First-principles data

[RPBE] MoFeB2 (Pmc21, No. 26), on the lattice of CrFeB2: density of electronic states g(E) within roughly 0.2 eV on either side of the Fermi level = 0.568 states/eV per atom, degree of spin polarisation around E_F = -36.10 %, highest spin moment of any atom = 1.304 Bohr magnetons
[rSCAN] alpha-germanium monoselenide, -0.75% uniaxial strain along [001]: average electron effective mass = 0.25 mₑ
[DFT (PBEsol)] PdZnP4 (Pc, No. 7), -1% uniaxial strain along [001]: average electron effective mass = 0.29 mₑ
[PET-OMAD-S (machine-learned potential)] RuFe3C4 (R3, No. 146), -1.5% biaxial strain in the (11-20) plane: atomic volume = 8.4 Å³ per atom
[DFT (r2SCAN)] strontium disilicide (P-3m1, No. 164): atomic volume = 23.5 Å³ per atom; vs experiment: SrSi2 (P4132): volume = 23.26 Å³/atom (diffraction)
[DFT (PBE)] NaLaTi2O6 (Fm-3m): ν_H = 0.264, isotropic aggregate V_P = 7.970 km s⁻¹, transverse sound velocity v_t of the polycrystalline aggregate = 4.512 km s⁻¹, Debye temperature Θ_D from the average sound velocity = 655.0 K
[AM05] Mg10GeBi (C2, No. 5), +2.4% biaxial strain in the (001) plane, other dimensions held: density of electronic states g(E) within roughly 0.4 eV on either side of the Fermi level = 0.444 states/eV per atom, ⟨σ_∥⟩ (tension positive) = 2.021 GPa
[MACE-MPA-0 (machine-learned potential)] TaNbO4 (P-421m), +1.5% shear strain between [001] and [100]: strain energy = 0.592 meV per atom, tangential stress = 1.038 GPa
[DFT (PBE)] CuCo2Ni (Pmm2, No. 25): density of electronic states g(E) within roughly 0.2 eV on either side of the Fermi level = 1.070 states/eV per atom, mean Fermi velocity ⟨v_F⟩ = 2.558 10⁵ m/s, degree of spin polarisation around E_F = -68.68 %, highest spin moment of any atom = 1.718 Bohr magnetons
[DFT (LDA)] PtPb2 (P31m, No. 157): density of electronic states g(E) within roughly 0.4 eV on either side of the Fermi level = 0.515 states/eV per atom
[DFT (PBEsol)] tetragonal tungsten(VI) oxide (P4/nmm, No. 129), -1.5% biaxial strain in the (001) plane: lattice strain perpendicular to the (001) planes = 1.435 %
[optB88-vdW] h-boron nitride (P63/mmc, No. 194), -3% uniaxial strain along [1-100]: atomic volume = 8.8 Å³ per atom; vs experiment: unstrained BN (P63/mmc): volume = 9.04 Å³/atom (diffraction)